{"compound": "orthorhombic CdGa₂O₂", "space_group": "Cmc2₁, no. 36", "method": "r²SCAN", "theoretical density [g/cm³]": 4.79, "signed distance to the hull of all other phases (positive above) [meV atom⁻¹]": 181, "cohesive energy per atom [eV per atom]": 3.72}
{"compound": "orthorhombic Ca₃CuO₄", "space_group": "Pmmm, no. 47", "method": "HSE06", "theoretical direct band gap [eV]": 3.61}
{"compound": "tetragonal ordered Cd₀.₅Zn₀.₅Te", "space_group": "I4̄2d, no. 122", "system": "light: sun, lifetime: 1, gap: HSE06, bands: semilocal", "method": "a photovoltaic cell's simulation (drift-diffusion, with HSE06's gap and AMSET on r2SCAN's bands)", "η_cell under solar irradiation [%]": 18.8, "Voc (solar illumination) [V]": 0.99, "short-circuit responsivity under the solar spectrum [mA/W]": 235, "FF under sunlight [%]": 81}
{"compound": "monoclinic FeH₂MnNi₂O₁₂Te₂", "space_group": "P2₁, no. 4", "method": "r2SCAN+U", "cell volume per atom [Å³ per atom]": 9.8}
{"compound": "orthorhombic O₄Sr₅", "space_group": "Cmcm, no. 63", "method": "r²SCAN", "enthalpy of formation [eV per atom]": -2.62}
{"compound": "rhombohedral Bi₂Te₃", "space_group": "R3̄m, no. 166", "experimental value": "volume = 33.95 Å³/atom (diffraction)", "method": "rev-vdW-DF2", "cell volume per atom [Å³ per atom]": 34.9}
{"compound": "monoclinic CNb₃", "space_group": "C2/m, no. 12", "system": "non-spin-polarized", "method": "r²SCAN", "theoretical density [g/cm³]": 7.96, "cohesive energy per atom [eV per atom]": 7.13, "density of states at the Fermi level [per eV per atom]": 0.553}
{"compound": "orthorhombic Ba₂N₅PW", "space_group": "Pnma, no. 62", "method": "r²SCAN", "theoretical direct band gap [eV]": 2.74}
{"compound": "CrNiC", "space_group": "P21/m", "method": "r²SCAN", "theoretical density [g/cm³]": 7.28, "signed distance to the hull of all other phases (positive above) [meV atom⁻¹]": 119, "cohesive energy per atom [eV per atom]": 5.14, "density of states at the Fermi level [per eV per atom]": 0.47}
{"compound": "CaMnN2", "space_group": "P21/c", "method": "r²SCAN", "G-modulus [GPa]": 27, "elastic modulus [GPa]": 72}
{"compound": "hexagonal Ce₂Os₃Re", "space_group": "P6₃/mmc, no. 194", "method": "r²SCAN", "magnetization M [Bohr magnetons per atom]": 0.00}
{"compound": "K2LiRhH6", "space_group": "Fm-3m", "method": "r²SCAN", "theoretical density [g/cm³]": 2.70, "signed distance to the hull of all other phases (positive above) [meV atom⁻¹]": 70, "cohesive energy per atom [eV per atom]": 2.68}
{"compound": "orthorhombic GeO₃Zn₂", "space_group": "P2₁2₁2₁, no. 19", "method": "r²SCAN", "enthalpy of formation [eV per atom]": -1.50}
{"compound": "RbBaNbO4", "space_group": "P4/nmm", "method": "r²SCAN", "magnetization M [Bohr magnetons per atom]": 0.00}
{"compound": "orthorhombic BaFe₂N₄Ni₂", "space_group": "Cmmm, no. 65", "method": "r²SCAN", "cell volume per atom [Å³ per atom]": 15.9}
{"compound": "trigonal Co₂Ga₃(011̄1) slab", "space_group": "P3̄m1, no. 164", "method": "r²SCAN", "electron work function [eV]": 4.45}